Computed values

crystal; space group; method; result; measured
CrB-type CaSi; Cmcm; GGA-PBE; energy of formation -0.55 eV/atom; formation enthalpy -99.21 kJ/mol (powder, 298 K, Knudsen effusion mass spectrometry and microbalance)
cubic rhenium(VI) oxide; No. 221; SCAN; calculated band gap 0.00 eV; band gap 0 eV (a metal, no gap)